First-principles data

crystal; symmetry; case; functional; remark; result; measured
SnSi3O8; C2; +0.5% uniaxial strain along [001]; LDA; -; "hole effective mass (harmonic mean over directions) 3.284 m₀; strain energy -0.056 meV atom⁻¹; axial stress under uniaxial loading (tensile positive) 0.175 GPa"; -
FeCo2Nb2O8; C2/c; -; r2SCAN; -; maximum local spin moment 3.700 μ_B; -
CoCu2; I4/mmm; biaxially strained by +2% in the (110) plane, cell otherwise fixed; MEAM (force field); -; "strain energy 8.895 meV atom⁻¹; average of the two in-plane principal stresses (tension taken as positive) 5.422 GPa"; -
Cs2MnFeS4; Imm2; ε_biax = -2% in the (001) plane; PBE; not the ground state; "maximum local spin moment 2.258 μ_B; strain energy 2.887 meV atom⁻¹; average of the two in-plane principal stresses (tension taken as positive) -0.729 GPa"; -
Li4CoAuIn2; R3m; -; PBE; -; net magnetization 0.1 μB/atom; -
cubic TlI; -; -; rev-vdW-DF2; -; "polycrystalline shear wave velocity 1.134 km s⁻¹; Debye temperature derived from elastic moduli 113.0 K"; TlI (Cmcm): Debye temperature = 103 K (polycrystal, calorimetric, specific heat at 1.7-20 K)
TiSnS3Se; P3m1; -; rev-vdW-DF2; -; formation enthalpy -0.9 eV atom⁻¹; -
A-type Y2O3; P-3m1; at 10 GPa; PBE0; -; calculated min. direct gap 7.105 eV; Y2O3 (Ia-3) at ambient pressure: band gap = 5.7 eV
CaRhCrO4; P212121; -; PBE+U; -; net magnetization 0.0 μB/atom; -
ZrMoN2; P-3m1; -; LDA (VWN); -; density of states within about 0.2 eV of the Fermi energy 0.327 states/eV per atom; -
Mo2F5; C2/c; on the lattice of Cr2F5; HSE06; -; net magnetization 1.0 μB/atom; -
TiNb2TaC4; P2/m; +4.5% uniaxial strain along [100], other dimensions held; MACE-MPA-0 (machine-learned potential); -; "strain energy 36.93 meV atom⁻¹; axial stress under uniaxial loading (tensile positive) 22.64 GPa"; -
CaWO3; Pm-3m; -; r2SCAN; -; formation enthalpy -2.5 eV atom⁻¹; -
Mo3Ag; P2/m; -; EAM (force field); -; bulk modulus K 198 GPa; -
PbCdSe2; Cm; lattice parameters set to PbZnSe2 values; mBJ; -; effective mass of electrons 0.33 m₀; -
Mg2ZrSnS6; R3; -; r2SCAN; doubtful: it includes the strain energy of another functional's geometry; formation enthalpy -1.3 eV atom⁻¹; -
CaIn2SbP; P63mc; -; SevenNet-0 (machine-learned potential); -; lowest optical-branch frequency at the BZ center (negative for an imaginary mode) 20.90 cm-1; -
HfVO4; Pc; -; SCAN; -; maximum local spin moment 1.009 μ_B; -
Re3C; Cmcm; -; r2SCAN; -; "crystallographic density D_x 19.25 g/cc; ⟨d_NN⟩ 2.157 Å; a-axis lattice constant 2.793 Å; unit-cell parameter b 9.270 Å; c 7.604 Å; average C-site bond length (6 nearest neighbors) 2.158 Å"; -
AgAl7; P-6m2; -; EAM (force field); -; "G_Hill 25.80 GPa; VRH Young's modulus 70.51 GPa; C11 138.6 GPa; C12 76.84 GPa; C13 57.24 GPa; C33 134.3 GPa"; -
Sb2OTe2; -; free-standing 2D crystal, biaxially strained in plane by +0.75%; PBE+D3(BJ); -; ionization potential (IP) 4.7 eV; -
Mo2RhNiAl4; R-3m; -; MACE-MPA-0 (machine-learned potential); -; formation enthalpy -0.3 eV atom⁻¹; -
HfNbTi2O8; Cmm2; shear strain of +1.5% between the [100] and [001] directions; PBEsol; -; net magnetization 0.1 μB/atom; -
KCl; -; -; PBEsol; -; volume 30 Å3/atom; volume = 30.94 Å³/atom (diffraction)